Sc2Se (space group P63mc) / r2SCAN / crystallographic density D_x 4.104 g cm⁻³ / nearest-neighbor distance averaged over all atoms 2.695 Å / unit cell dimension a 3.638 Å / cell length c 11.93 Å / ⟨d_NN⟩ (Se site, 6-fold coordination) 2.696 Å
Fe2Ru9Cu (space group P4/mmm), -1.5% (001) biaxial strain / r2SCAN (remark: doubtful) / cell volume per atom 13.1 Å^3/atom
V2NiAl2B2 (space group Cmmm), -2% (001) biaxial strain / r2SCAN / longest V–neighbour distance in the first coordination sphere 2.236 Å / out-of-plane strain normal to (001) 1.524 %
Ba5YN6 (space group C2/m) / PBEsol / electronic density of states near the Fermi level (within about 0.4 eV) 1.169 states/eV per atom
La4Ir3Zn (space group Pmm2) / r2SCAN / cell volume per atom 24.7 Å^3/atom
Na2SiS3 (space group Cmc21) / PBEsol / harmonic mean of the directional hole effective masses 1.246 mₑ
Rh4CuAl3 (space group Pmmm), at 1.5 GPa / r2SCAN / cell volume per atom 13.0 Å^3/atom
B2 RuGa (space group Pm-3m) / HSEsol / calculated band gap 0.00 eV
MoAu3Te4 (space group P-43m) / BLYP (remark: doubtful: it includes the strain energy of another functional's geometry) / heat of formation 0.24 eV/atom
SnGeSc4S8 (space group R3m), on the lattice of SnGeSc4Se8 / PBEsol0 / calculated E_g (direct) 2.653 eV
Ta2WS4Te2 (space group P3m1) / HSE06+D3(BJ) / electronic density of states near the Fermi level (within about 0.2 eV) 0.512 states/eV per atom
CoPd2AuIn2 (space group P-4m2) / MACE-MPA-0 (machine-learned potential) / heat of formation -0.13 eV/atom
ScInBr6 (space group Fm-3m) / r2SCAN (remark: doubtful) / harmonic mean of the directional hole effective masses 1.153 mₑ
Cu2MnSiSe4 (space group I-42m) / optB86b-vdW (remark: doubtful: the gap is so narrow that the bands may be crossed or inverted) / calculated band gap 0.09 eV
Hg7Al (space group Fm-3m) / PET-OMat-S (machine-learned potential) / heat of formation 0.10 eV/atom
C4H8N2O2Se (space group P-1), -1.5% uniaxial strain parallel to [010] / rVV10 (remark: doubtful) / harmonic mean of the directional hole effective masses 3.175 mₑ
NaLaSn2O6 (space group P4/mmm) / PBEsol / cell volume per atom 13.2 Å^3/atom
InAl2As2Sb (space group Cm) / r2SCAN / ⟨d_NN⟩ (As site, 4-fold coordination) 2.542 Å
Mg7Ga (space group P-6m2) / SCAN / cell volume per atom 21.3 Å^3/atom
SnCd2S2Se (space group I4mm), -0.75% (110) biaxial strain / r2SCAN / out-of-plane strain normal to (110) 0.451 %
hexagonal Mn3Sn (space group P63/mmc), at 2 GPa / SevenNet-l3i5 (machine-learned potential) / bulk modulus B_0 120 GPa; vs measured: Mn3Sn (hexagonal kagome, antiferromagnetic, P63/mmc) at ambient pressure: bulk modulus = 64.5 GPa (single crystal, 300 K, resonant ultrasound spectroscopy)
Nb2V3Fe (space group R-3m), -0.8% (0001) biaxial strain / r2SCAN / electronic density of states near the Fermi level (within about 0.2 eV) 0.850 states/eV per atom / E_strain 1.697 meV atom⁻¹ / direction-averaged in-plane stress σ_ip (positive for tension) -2.162 GPa
C6H12 (space group P21/c) / rVV10 / CBM effective mass 2.11 mₑ
SiH8 (space group I-4m2) / rev-vdW-DF2 (remark: without LO-TO splitting) / highest optical phonon frequency at Γ 4280 cm^-1
Ge4SeTe3 (space group Pm) / HSE06 / unit cell dimension a 4.333 Å / lattice parameter b 8.222 Å / cell length c 5.995 Å / crystallographic density D_x 5.865 g cm⁻³ / nearest-neighbor distance averaged over all atoms 2.709 Å / ∠(a, c) of the conventional cell 94.15 degrees
Sn2GeSSe5 (space group P3m1) / revTPSS (remark: doubtful: it includes the strain energy of another functional's geometry) / heat of formation -0.31 eV/atom
RuCo2Pt5Ni2 (space group P2/m) / PBEsol / lowest optical phonon frequency at Γ (imaginary shown as negative) 58.16 cm^-1
C2H6Zn (space group P21/c) / RPA@r2SCAN / heat of formation -0.04 eV/atom
La2Sb2Te3 (space group R-3m) / LDA / electronic density of states near the Fermi level (within about 0.2 eV) 0.806 states/eV per atom / isotropic shear modulus μ (Hill approximation) 12.34 GPa / VRH-averaged elastic modulus E 32.99 GPa / elastic stiffness coefficient c11 58.16 GPa / elastic stiffness coefficient c12 25.79 GPa / elastic stiffness coefficient c13 18.23 GPa
1T-platinum diselenide, +5.4% [1-100]/[11-20] shear strain / r2SCAN+rVV10 / calculated band gap 0.00 eV; vs measured: PtSe2 (1T, P-3m1): band gap = 0.62 eV (film, bilayer, scanning tunneling spectroscopy)
Lu2IrCo (space group P4/mmm), at 10 GPa / MS-PBEl / net magnetization 0.16 μ_B/atom
AgCuZnSiS4 (space group I-4) / PET-OMAD-S+D3(BJ) (machine-learned potential) / elastic stiffness coefficient c44 36.75 GPa / Poisson's ratio (Voigt–Reuss–Hill average) 0.362 / polycrystalline longitudinal sound velocity 5.271 km s⁻¹ / polycrystalline transverse sound velocity 2.453 km s⁻¹ / θ_D^el 312.3 K